First-principles data

crystal & space group & method & result & experiment \\
\hline
orthorhombic gallium aluminum nitride (Ga$_{2}$AlN$_{3}$) & Cmc2$_{1}$, No. 36 & HSE06 & computed E$_{g}$^dir 4.02 eV; computed energy gap including spin-orbit interaction 4.01 eV & Ga2AlN3 (alloy, P63mc): band gap = 4.09 eV (film, photoluminescence peak) \\
rhombohedral Li$_{2}$ZrTeO$_{6}$ & R3, No. 146 & HSE06 & computed E$_{g}$^dir 5.27 eV; computed energy gap including spin-orbit interaction 4.91 eV & band gap = 4.06 eV \\
K3GaV2O8 & P-3m1 & HSE06 & computed E$_{g}$^dir 4.98 eV; computed energy gap including spin-orbit interaction 4.98 eV & - \\
monoclinic strontium iridium oxide (SrIrO$_{4}$) & C2/c, No. 15 & r²SCAN & computed E$_{g}$^dir 0.75 eV & - \\
cubic Ga$_{4}$SiS$_{4}$ & Pa-3, No. 205 & r²SCAN & computed E$_{g}$^dir 2.60 eV & - \\
monoclinic Ta$_{2}$O$_{3}$(TeO$_{3}$)$_{2}$ & P2$_{1}$/c, No. 14 & HSE06 & computed E$_{g}$^dir 4.71 eV; computed energy gap including spin-orbit interaction 4.57 eV; density 6.43 g/cm^3; signed distance to the hull of all other phases (positive above) -11 meV atom⁻¹ & - \\
monoclinic BiTeO$_{4}$ & Cc, No. 9 & HSE06 & computed E$_{g}$^dir 3.93 eV; computed energy gap including spin-orbit interaction 3.62 eV & - \\
monoclinic Ge$_{3}$As$_{2}$P & C2/m, No. 12 & HSE06 & computed E$_{g}$^dir 1.40 eV & - \\